Calculated properties

HSE run on Al1 C2 Hf1 (space group P4/mmm), neutral aluminum antisite on the hafnium site (Al_Hf), 32-atom cell, from the pure elements (remark: doubtful: it includes the strain energy of another functional's geometry) finished: E_f = 2.88 eV
GGA-PBEsol run on (010)-oriented Ca2 O4 Zr1 surface (space group Pbam), 19.6 Å film finished: electron affinity (EA) = 1.46 eV
WC run on MgGeO₃ ilmenite, gold-for-magnesium substitution (Au_Mg), 1 in 8 finished: theoretical largest gap near EF = 1.584 eV, theoretical HOMO-LUMO energy gap ΔEHL = 0.000 eV; vs measured: undoped MgGeO3 (Pbca): optical gap 5.68 eV (polycrystal, 295 K, diffuse reflectance)
GGA-PBEsol run on Li2CaAg2P2 (space group R-3m) finished: average DOS within approximately ±0.2 eV of the Fermi level = 0.130 states/eV per atom
r²SCAN+SOC run on Bi2AsTe (space group R-3m), (10-10) surface, 3.9 Å film finished: theoretical VBM–CBM gap = 0.00 eV
HSE run on Al6 Ir5 (space group C2/m), tin-for-aluminum substitution (Sn_Al) (12-fold site), 1 in 18 (remark: doubtful: it includes the strain energy of another functional's geometry) finished: energy of substitution = 1.83 eV
TASK run on Mo1 O5 V1 (space group P4/n), chromium-for-vanadium substitution (Cr_V), 1 in 4 finished: net spin magnetisation per cell = 4.991 μB, max. atomic spin moment ms = 2.228 μB
r²SCAN+D3(BJ) run on S3 Ti2 (space group P-31c), neutral titanium vacancy defect (v_Ti) (site 3 of 3), 40-atom cell, Ti-rich finished: E_f = 3.84 eV
r²SCAN run on L21 FeCo₂Ge, magnesium-for-iron substitution (Mg_Fe), 1 in 8 finished: energy of substitution = 0.23 eV
HSE run on Co1 Ga1 Zr4 (space group P4/mcc) finished: average DOS within approximately ±0.4 eV of the Fermi level = 0.971 states/eV per atom
GGA-PBEsol run on K2Li3Br5 (space group C2/m), neutral F interstitial, 30-atom cell finished: theoretical largest gap near EF = 3.645 eV, theoretical HOMO-LUMO energy gap ΔEHL = 0.448 eV
MS-B86bl run on (010)-oriented As1 Co1 Ti1 surface (space group Pnma), 7.3 Å film finished: average DOS within approximately ±0.2 eV of the Fermi level = 0.823 states/eV per atom
r²SCAN run on Pd1 Se1 (space group P4₂/m), carbon-for-selenium substitution (C_Se), 1 in 16 finished: energy of substitution = 3.91 eV
MACE-MPA-0 (machine-learned potential) run on TiPtS4 (space group P-3m1), neutral Ti-on-Pt antisite, 24-atom cell, from the pure elements (remark: doubtful: it includes the strain energy of another functional's geometry) finished: E_f = -2.04 eV
r²SCAN run on Co1 Cu2 Sc3 (space group P4/mmm), tantalum-for-scandium substitution (Ta_Sc) (14-fold site), 1 in 12 finished: average DOS within approximately ±0.4 eV of the Fermi level = 0.616 states/eV per atom, spin polarization near the Fermi level = 8.77 %, net spin magnetisation per cell = 2.804 μB, max. atomic spin moment ms = 1.227 μB
r²SCAN+D3(BJ)-ATM run on Au1 In1 Se3 Sn1 (space group Cmcm) finished: orientationally averaged effective hole mass (harmonic average) = 0.322 mₑ
GGA-PBEsol run on Pd1 Pt4 V5 (space group P4/mmm), gold-for-platinum substitution (Au_Pt) (site 2 of 2), 12.5% Au finished: average DOS within approximately ±0.4 eV of the Fermi level = 0.901 states/eV per atom
HSE run on Mg3 Ru2 Y4 (space group P2/m), neutral ruthenium antisite on the magnesium site (Ru_Mg) (10-fold site), 36-atom cell finished: average DOS within approximately ±0.4 eV of the Fermi level = 0.582 states/eV per atom
r²SCAN run on Sr2IrZn (space group R3m), (11-20) surface, 19.5 Å film finished: average DOS within approximately ±0.2 eV of the Fermi level = 0.612 states/eV per atom
GGA-PBEsol run on Mo3 Ta1 (space group P-1), niobium-for-molybdenum substitution (Nb_Mo) (site 3 of 4), 1 in 24 finished: average DOS within approximately ±0.4 eV of the Fermi level = 0.501 states/eV per atom
DFT-LDA run on ZrTi3C2S2 (space group P3m1), neutral C-on-S antisite (next to 6 Ti), 32-atom cell finished: average DOS within approximately ±0.4 eV of the Fermi level = 0.329 states/eV per atom
HSE run on O3 Pb1 Zr1 (space group Imma) finished: lattice parameter a = 5.845 angstrom, lattice parameter b = 8.181 angstrom, unit-cell edge length c = 5.881 angstrom
r²SCAN+D3(BJ)-ATM+SOC run on laitakarite (Bi₄Se₃) (space group R-3m), tellurium-for-selenium substitution (Te_Se) (3-fold site), 1 in 12 finished: energy of substitution = 0.28 eV
HISS run on Ir7 Sb1 Si10 (space group Pm), middle pair (remark: doubtful: it includes the strain energy of another functional's geometry) finished: defect pairing energy (negative when pairing is favourable) = -0.595 eV
PET-OMAD-S (machine-learned potential) run on Al1 V3 Zn3 (space group P6₃/m) finished: C44 = 38.66 GPa, νH = 0.345, longitudinal sound velocity vl (polycrystalline) = 5.469 km s⁻¹, transverse acoustic velocity vT in polycrystalline form = 2.663 km s⁻¹, elastic-constant Debye temperature TD = 374.2 K
GGA-PBEsol run on (110)-oriented Mo1 Nb4 surface (space group I4/m), 20.6 Å film finished: work function φ = 3.78 eV
r²SCAN run on (110)-oriented Al1 Mg3 Zn1 surface (space group C2/m), 16.7 Å film finished: average DOS within approximately ±0.2 eV of the Fermi level = 0.392 states/eV per atom
PBEsol+SOC run on Mg5 Ni1 O6 (space group C2/m) finished: max. atomic spin moment ms = 1.520 μB, highest atom-resolved orbital moment mL in absolute value = 0.132 μB
r²SCAN run on Ca4 Pd3 Zn1 (space group Pmm2) finished: lattice parameter a = 4.092 angstrom, lattice parameter b = 4.316 angstrom, unit-cell edge length c = 10.91 angstrom, volumetric mass density = 4.695 g/cc, mean nearest-neighbour distance = 2.828 angstrom, mean Pd–neighbor distance (2 nearest neighbors) = 2.677 angstrom
r²SCAN+rVV10 run on Ni12 Sb3 Zn1 (space group P4/mmm), silver-for-nickel substitution (Ag_Ni) (site 3 of 5), 8.33% Ag finished: average DOS within approximately ±0.4 eV of the Fermi level = 0.734 states/eV per atom
GGA-PBEsol run on F1 Mn1 O3 Sr2 (space group P4/nmm) (remark: not the ground state) finished: magnetic moment per atom = 0.57 μB/atom
WC run on Ru2 Sn1 Zr1 (space group P4/mmm), neutral ruthenium vacancy defect (v_Ru), 32-atom cell, from the pure elements (remark: doubtful: it includes the strain energy of another functional's geometry) finished: E_f = 1.44 eV